Calculated properties

We ran vdW-DF-C09 on BaS₃ (barium trisulfide) in P4̄2₁m, #113 and found that its cell volume per atom is 24 Å³ per atom. In the lab, BaS3 (P21212) shows a volume of 24.16 Å³/atom (diffraction).
When InTaTiC in P6̄m2, #187 is calculated with PET-OMAD-S (machine-learned potential), the elastic constant C44 is 94.20 GPa, the polycrystalline Poisson's ratio ν (Hill average) is 0.238, the aggregate compressional wave velocity VP is 5.208 km/s, the polycrystalline shear wave velocity is 3.052 km/s and the Debye temperature from elastic constants is 409.3 K.
When ZnCN₂ (zinc cyanamide) in I4̄2d, #122 (-1% axial strain in the [110] direction) is calculated with DFT-r2SCAN, the lattice constant a is 8.743 Å, the lattice constant c is 5.432 Å, the ρ is 3.372 g/cm³, the average nearest-neighbour interatomic distance is 1.410 Å, the minimum first-shell distance around N is 1.223 Å and the longest N–X distance (X = first-shell neighbor) is 1.224 Å. In experiments on unstrained ZnCN2 (I-42d), a = 8.805, c = 5.433 Å (single crystal, 293 K, single-crystal X-ray diffraction).
When Sb₂ZrO₅ in Cmc2₁, #36 is calculated with DFT-PBEsol, the bulk modulus B is 43 GPa.
When Ti6AgIn in Pm-3 is calculated with SevenNet-l3i5 (machine-learned potential), the polycrystalline Poisson's ratio ν (Hill average) is 0.417, the aggregate compressional wave velocity VP is 4.701 km/s, the polycrystalline shear wave velocity is 1.769 km/s and the Debye temperature from elastic constants is 230.1 K.
We ran PET-OMat-S (machine-learned potential) on V3CrB2 in Fmm2 and found that its formation energy from the elements is -0.5 eV atom⁻¹.
When BiCa₂K₂As in P4mm, #99 (under biaxial strain of +1.5% in the (001) plane, other dimensions fixed) is calculated with optB88-vdW, the calculated energy band gap is 1.0 eV.
When InAg₄Y₃Se₈ in C2/m, #12 is calculated with DFT-PBEsol, the ρ is 5.147 g/cm³, the average nearest-neighbour interatomic distance is 2.525 Å, the lattice constant a is 14.40 Å, the unit-cell parameter b is 8.271 Å, the lattice constant c is 9.299 Å and the conventional unit-cell parameter β is 122.7 °.